DFT results

Task: estimate the Tersoff (force field) result for a neutral lattice vacancy (site 2 of 2) in R8 silicon (32-atom supercell, elemental reference states).
Answer: formation energy 3.7 eV

Q: What does DFT (PBE) give for intermetallic Ir₅CoAl₆ (010) (Cmmm, no. 65) (t_film = 6.4 Å)?
A: The mean nearest-neighbour (NN) spacing is 2.551 angstrom, the film thickness t from the outermost nuclear positions is 4.362 angstrom and the minimum interatomic distance is 2.497 angstrom.

Q: What does PBE+D3(BJ) give for the neutral copper interstitial in tetragonal silver indium selenide (32-atom supercell, elemental reference states) (remark: doubtful: it includes the strain energy of another functional's geometry)?
A: The formation energy is 1.4 eV.

Q: What does DFT (PBEsol) give for the (110) surface of NaI (Fm-3m) (9.0 Å film)?
A: The surface energy is 0.2 J/m^2.

Task: estimate the DFT (PBE) result for a neutral tin-on-silicon antisite in ordered Sn₀.₃₇₅Si₀.₁₂₅Ge₀.₅ (Cm, no. 8) (biaxially strained by -0.5% in the (112̄0) plane (ordered-cell indices), supercell of 32 atoms).
Answer: calculated energy gap between occupied and unoccupied states 0.000 eV

Q: What does LDA (VWN) give for fct iron platinum (110) (t_film = 7.6 Å) (remark: doubtful: it includes the strain energy of another functional's geometry)?
A: The surface energy is 2.8 J/m^2.

Q: What does MACE-MPA-0 (machine-learned potential) give for ordered CdSe₀.₂₅S₀.₇₅ (Pm3̄m, no. 221)?
A: The Debye temperature derived from elastic moduli is 268.0 K.

Task: estimate the PET-MAD-S 1.6 (machine-learned potential) result for calcium hexaboride (CaB₆) (Pm3̄m, no. 221).
Answer: average volume per atom 10 Å³ per atom
As measured, it has a volume of 10.17 Å³/atom (diffraction).